Computed values

Formula, Symmetry, Case, Method, Volume per atom [Å3/atom], lab value
BaSrHf2O6, Pmm2, +1% biaxial strain in the (100) plane, PBE, 15, -
InGaO3, R32, -, PBE, 12, InGaO3 (P63/mmc): volume 11.42 Å³/atom (diffraction)
trigonal AlIn2AsSb2, "P3m1, trigonal", -, LDA, 30, -
cubic SnNiPdCu, "F-43m, cubic", -, PW91, 15, -
rhombohedral SnSi7, "R3, rhombohedral", -, LDA, 19, -
Co3SeSn2S, R3m, -, SevenNet-l3i5 (machine-learned potential), 16, -
orthorhombic GaInAs2, "Aem2, orthorhombic", uniaxial strain ε = -1.5% along [001], revPBE, 28, -
orthorhombic WIr2TaO8, "Cmm2, orthorhombic", -, LDA, 11, -
monoclinic Cd5PbS2Se4, "Cm, monoclinic", uniaxial strain ε = +0.75% along [010], MACE-MPA-0 (machine-learned potential), 30, -
rock-salt PbSe, -, uniaxial strain ε = -2% along [111], PET-OMAD-S (machine-learned potential), 28, "unstrained PbSe (Fm-3m): volume 28.45 Å³/atom (120 K, diffraction)"
trigonal AlAuSe2, "P3m1, trigonal", -, PBE, 27, -
orthorhombic Zr2CSi, "Pmc2_1, orthorhombic", -, r2SCAN, 15, -
monoclinic WZrO4, "Pc, monoclinic", -, SevenNet-l3i5 (machine-learned potential), 12, -
monoclinic LuSbPNF2, "Pm, monoclinic", "(010) biaxial strain, ε = +2.4%", PBE, 19, -
hexagonal AuLuGe, "P6_3mc, hexagonal", uniaxial strain ε = -0.75% along [11-20], PBE, 20, unstrained AuLuGe (P63mc): volume 19.68 Å³/atom (diffraction)
monoclinic Ga2InLuO6, "Cm, monoclinic", -, PBE, 13, -